Calculated properties

DFT-PBEsol run on TiWO4 (space group Pmn2_1, No. 31), -1% biaxial strain in the (001) plane finished: mean atomic volume = 11 Å³ per atom
DFT-PBE run on Zn6MgO7 (space group Cm, No. 8), +1% biaxial strain in the (001) plane finished: lattice constant a = 10.95 Å, cell parameter along the b axis = 3.308 Å, c lattice constant = 9.656 Å, D_calc = 5.037 g/cm³, mean nearest-neighbor separation = 2.002 Å, minimum first-shell distance around O = 1.987 Å
DFT-r2SCAN run on MnFeCo2Pt2Ni2 (space group P4/mmm), +2.4% biaxial strain in the (001) plane finished: magnetic moment = 1.6 μ_B/atom
WC run on CdZnO2 (space group P4/mmm) (remark: doubtful) finished: density of states N(E) averaged over approximately EF ± 0.2 eV = 0.046 states/eV per atom
r²SCAN+D3(BJ) run on WSeTe (space group P-6m2, No. 187), +1.5% biaxial strain in the (0001) plane, other dimensions held finished: harmonic average of the effective mass of holes over crystal directions = 0.602 m_e, strain energy = 6.512 meV atom⁻¹, mean in-plane stress σ∥ (positive = tensile) = 2.909 GPa
DFT-PBEsol run on Ni2CoSi (space group Fm-3m, No. 225) finished: density of states N(E) averaged over approximately EF ± 0.2 eV = 1.266 states/eV per atom, average vF = 2.166 10⁵ m/s, spin polarization P close to the Fermi level = -56.50 %, largest single-site spin moment (m_max) = 1.196 μ_B
DFT-PBE run on PZT 50/50 (space group I4mm, No. 107), +1% uniaxial strain along [001] finished: harmonic average of the effective mass of holes over crystal directions = 0.556 m_e, strain energy = -0.048 meV atom⁻¹, uniaxial stress σ (positive in tension) = 0.124 GPa
rev-vdW-DF2 run on MoZrTe4 (space group P-6m2, No. 187), +3% biaxial strain in the (0001) plane finished: calculated bandgap = 0.0 eV
DFT (LDA) run on Li2TeO3 (space group Cc) finished: electron effective mass = 0.91 m_e
DFT-PBE run on Al2Nb (space group Fm-3m, No. 225) finished: density of states N(E) averaged over approximately EF ± 0.2 eV = 1.106 states/eV per atom
DFT (LDA) run on ZrSi (space group Cmmm) finished: D_calc = 5.755 g/cm³, mean nearest-neighbor separation = 2.723 Å, lattice constant a = 3.865 Å, cell parameter along the b axis = 4.644 Å, c lattice constant = 3.836 Å, avg. NN distance at the Zr site (12 neighbors) = 2.919 Å; vs experimental value: ZrSi (B27 orthorhombic, Pnma): density = 5.56 g/cm³
rSCAN run on TaLi2Te2 (space group P-4m2, No. 115) finished: density of states N(E) averaged over approximately EF ± 0.2 eV = 0.732 states/eV per atom
GW (G0W0 from PBEsol) run on SnGe3O8 (space group P2, No. 3), +2% uniaxial strain along [001] finished: calculated smallest direct gap = 3.141 eV
DFT-PBE run on InScN2 (space group Pm, No. 6) finished: harmonic average of the effective mass of holes over crystal directions = 0.587 m_e
DFT-PBE run on Ni3Cu7Sn3 (space group P63) finished: E_form = -0.1 eV atom⁻¹
DFT-PBEsol run on SnCaO2 (space group R3m, No. 160) finished: mean atomic volume = 17 Å³ per atom
PBE+rVV10L run on Al7Ni (space group Cmmm, No. 65), -3% uniaxial strain along [100] finished: calculated bandgap = 0.0 eV
DFT-r2SCAN run on SnMo2TiTe8 (space group C2/m, No. 12) finished: E_form = -0.3 eV atom⁻¹
rev-vdW-DF2 run on Cr3Si-type Nb3Sb finished: density of states N(E) averaged over approximately EF ± 0.2 eV = 0.589 states/eV per atom
DFT-r2SCAN run on WGeO4 (space group Pnna, No. 52), -0.5% biaxial strain in the (010) plane finished: electron effective mass = 1.68 m_e
GFN1-xTB (tight binding) run on 1T-titanium disulfide, +2% biaxial strain in the (0001) plane, other dimensions held (remark: doubtful: it relaxed to a cell whose proportions differ from the given one's by over 8%) finished: minimum optical phonon frequency ω_min at the Γ point (imaginary modes negative) = 206.5 cm-1
DFT-r2SCAN run on Ti2CGe MAX phase (space group P6_3/mmc, No. 194), +1% uniaxial strain along [0001] finished: lattice constant a = 3.080 Å, c lattice constant = 13.04 Å, D_calc = 5.593 g/cm³, mean nearest-neighbor separation = 2.281 Å, minimum first-shell distance around C = 2.125 Å, longest C–neighbour distance in the first coordination sphere = 2.125 Å; vs experimental value: unstrained Ti2CGe (P63/mmc): a = 3.078 Å (powder), density = 5.68 g/cm³ (theoretical density from lattice parameters)
DFT-r2SCAN run on klockmannite CuSe (space group P63/mmc), -0.75% biaxial strain in the (0001) plane finished: mean atomic volume = 20 Å³ per atom; vs experimental value: unstrained CuSe (P63/mmc): volume = 19.31 Å³/atom (diffraction)
vdW-DF-cx run on AlB3P4 (space group Imm2, No. 44) finished: calculated bandgap = 0.2 eV
MACE-MPA-0 (machine-learned potential) run on Ga2InScO6 (space group R3, No. 146) finished: elastic constant C44 = 63.47 GPa, VRH Poisson's ratio = 0.307, aggregate compressional wave velocity VP = 6.577 km s⁻¹, transverse sound velocity vt of the polycrystalline aggregate = 3.468 km s⁻¹, Debye temperature from elastic constants = 515.8 K
DFT-PBEsol run on VFeSr2O6 (space group P4/mmm, No. 123), at 4 GPa finished: volumetric strain = -2.153 %
revPBE run on ReMo2SnS8 (space group P-6m2, No. 187) finished: calculated bandgap = 0.0 eV
DFT-PBEsol run on ZnCdMgSe3 (space group P3m1, No. 156) finished: compression modulus = 54 GPa
r²SCAN+D3(BJ) run on AlInN2 (space group P3m1, No. 156) finished: electron effective mass = 0.18 m_e
DFT-PBE run on Ti2CdPb (space group Pmmm), -1.5% biaxial strain in the (001) plane finished: density of states N(E) averaged over approximately EF ± 0.2 eV = 0.860 states/eV per atom, average vF = 2.968 10⁵ m/s, strain energy = 4.880 meV atom⁻¹, mean in-plane stress σ∥ (positive = tensile) = -2.647 GPa
DFT-PBE run on Ga4Cu8MnSr (space group I4/mcm, No. 140) finished: magnetic moment = 0.0 μ_B/atom
rev-vdW-DF2 run on SnHg3Se3Te (space group P4mm) finished: E_form = -0.2 eV atom⁻¹